Calculated properties

| compound | symmetry | system | theory | remark | result | measured |
|---|---|---|---|---|---|---|
| tetragonal Lu₄SiGe₃S₄ | I4̄2m, #121 | - | r2SCAN+SOC | - | electronic DOS in a window of about ±0.4 eV centered on the Fermi energy 0.258 states/eV per atom; E_mix (ref. LuGeS and LuSiS, both P4/nmm) 2.813 meV atom⁻¹ | - |
| cubic Sr₆PbO₈ | Fm3̄m, #225 | - | r2SCAN | - | heat of formation -2.63 eV atom⁻¹ | - |
| monoclinic Sr₂Ga₂Al₂TeS₇ | Cm, #8 | +2.4% uniaxial strain along [100], other dimensions held | PET-OMAD-S (machine-learned potential) | - | strain energy 2.239 meV atom⁻¹; σ (uniaxial, tension positive) 1.217 GPa | - |
| Pb2Ge3C | Cm | - | LDA | - | electronic DOS in a window of about ±0.2 eV centered on the Fermi energy 0.147 states/eV per atom | - |
| BeCu2GeSe3S | Cm | - | PET-OMAD-S (machine-learned potential) | - | aggregate shear-wave velocity VS 2.559 km/s; Debye temperature derived from elastic moduli 318.4 K | - |
| tetragonal SnSSe | I4₁md, #109 | - | PBEsol | - | lowest ω_opt(Γ) (< 0 if imaginary) 48.92 1/cm; isotropic average of the lattice thermal conductivity tensor at 300 K 4.095 W m-1 K-1; lattice contribution to the thermal conductivity normal to the c axis at 300 K 4.140 W m-1 K-1; lattice contribution to the c-axis thermal conductivity at 300 K 4.006 W m-1 K-1; directionally averaged lattice thermal conductivity at 300 K without isotope scattering 4.145 W m-1 K-1 | - |
| PtZn2 | P-3m1 | - | vdW-DF3-opt1 | - | lowest ω_opt(Γ) (< 0 if imaginary) 83.30 1/cm | - |
| tetragonal La₂Cu | I4/mcm, #140 | - | r2SCAN | doubtful: two programs disagree under PBEsol | c-axis resistivity scaling figure of merit (ρ0λ) 13.39 10⁻¹⁶ Ω m² | - |
| corundum-type V₂O₃ | R3̄c, #167 | -3.6% biaxial strain in the (10-10) plane | PBEsol+DMFT | - | long-time d-shell moment in the paramagnet (maximum over sites) 1.557 μB; maximum equal-time d-shell moment 2.033 μB; mass enhancement m*/m 4.566 | - |
| ScBa2TaO6 | Amm2 | - | LDA | doubtful | reciprocal of the direction-averaged inverse hole effective mass 1.611 m₀ | - |
| rhombohedral Ga₅N₂AsSb₂ | R3m, #160 | - | PBEsol | - | volume per atom 20.0 Å^3/atom | - |
| rhombohedral SrPdH₂ | R3̄m, #166 | - | PBEsol | - | reciprocal of the direction-averaged inverse hole effective mass 0.296 m₀; polycrystalline shear modulus in the Voigt-Reuss-Hill approximation 11.92 GPa; polycrystalline Young's modulus (Hill) 32.49 GPa; elastic modulus C11 64.68 GPa; elastic modulus C12 29.85 GPa | - |
| trigonal ordered ZrS₀.₂₅Se₁.₇₅ | P3m1, #156 | - | GFN1-xTB (tight binding) | doubtful: it relaxed to a cell whose proportions differ from the given one's by over 8% | volume per atom 24.1 Å^3/atom | - |
| trigonal SrCoO₆Br | P312, #149 | - | LDA+U | without LO-TO splitting | ω_max(Γ) 709 1/cm | - |
| rhombohedral Ba₂SrIn₃Sn₃H₃ | R3, #146 | - | PET-OMat-S (machine-learned potential) | - | compression modulus 34 GPa | - |
| In4AlAsSb4 | R3m | - | HSE06 | - | heat of formation -0.24 eV atom⁻¹ | - |
| CaCuN | P42/mmc | - | PET-MAD-S 1.6 (machine-learned potential) | - | volume per atom 15.2 Å^3/atom | - |
| rhombohedral Cs₂PbGeBr₆ | R3̄, #148 | at 3 GPa | r2SCAN | - | ρ_calc 5.024 g/cm3; mean NN distance 2.892 Å; mean Cs-site bond distance (CN = 6) 3.723 Å | - |
| monoclinic Zr₃N₄ | C2/m, #12 | - | PBEsol | - | Debye temperature derived from elastic moduli 619.0 K | - |
| rhombohedral Al₇P₂As₃Sb₂ | R3m, #160 | - | PBEsol | - | elastic modulus C33 136.1 GPa; elastic modulus C44 31.68 GPa; VRH Poisson's ratio 0.272; empirical-model Hv 5.563 GPa; polycrystalline longitudinal elastic wave velocity vl 5.730 km/s; aggregate shear-wave velocity VS 3.207 km/s | - |
| zinc-blende CdSe | F-43m | -3% uniaxial strain along [110] | HSE06 | - | volume per atom 28.7 Å^3/atom | unstrained CdSe (P63mc): volume = 28.05 Å³/atom (diffraction) |
| monoclinic InAlBSb₃ | Cm, #8 | - | HSE06 | - | theoretical Eg^dir 0.585 eV | - |
| rhombohedral LiInS₂ | R3m, #160 | - | PET-OMat-S (machine-learned potential) | - | volume per atom 23.4 Å^3/atom | LiInS2 (Pna21): volume = 22.43 Å³/atom (diffraction) |
| anti-CdI2-type Ti₂O | - | -1% uniaxial strain along [1-100] | r2SCAN+D3(BJ)-ATM | - | volume per atom 11.9 Å^3/atom | - |